First-principles data

CuPt-ordered In<sub>0.5</sub>Ga<sub>0.5</sub>Sb, -1.6% (0001) biaxial strain; PET-MAD-S 1.6 (machine-learned potential) (remark: without LO-TO splitting); ω<sub>max</sub>(Γ) 208 cm⁻¹
ordered Mg<sub>0.5</sub>Zn<sub>0.5</sub>Se (P3m1, no. 156); r²SCAN (remark: without LO-TO splitting); ω<sub>max</sub>(Γ) 294 cm⁻¹
IrSb<sub>3</sub> (iridium triantimonide) (Im-3, no. 204), uniaxial strain ε = -1.6% along [111]; GGA-PBEsol (remark: without LO-TO splitting); ω<sub>max</sub>(Γ) 217 cm⁻¹
rocksalt lanthanum arsenide (Fm-3m, no. 225); GGA-PBEsol (remark: without LO-TO splitting); ω<sub>max</sub>(Γ) 130 cm⁻¹
ordered Si<sub>0.5</sub>Ge<sub>0.5</sub> (R-3m, no. 166), uniaxial strain ε = +3% along [11-20]; PET-MAD-S 1.6 (machine-learned potential) (remark: without LO-TO splitting); ω<sub>max</sub>(Γ) 483 cm⁻¹ [experiment: Si0.5Ge0.5 (diamond-type random alloy, Fd-3m): highest zone-centre phonon = 490 cm⁻¹ (film, 300 K, Raman scattering)]
CaAl<sub>2</sub>S<sub>4</sub> (calcium thioaluminate) (Fd-3m, no. 227); r²SCAN (remark: without LO-TO splitting); ω<sub>max</sub>(Γ) 400 cm⁻¹
SmO (Fm-3m, no. 225), under 3 GPa; SevenNet-l3i5 (machine-learned potential) (remark: without LO-TO splitting); ω<sub>max</sub>(Γ) 291 cm⁻¹
rutile germanium dioxide, under 12 GPa; LDA (remark: without LO-TO splitting); ω<sub>max</sub>(Γ) 900 cm⁻¹ [experiment: GeO2 (rutile-type, P42/mnm) at ambient pressure: highest zone-centre phonon = 873 cm⁻¹ (300 K, micro-Raman spectroscopy)]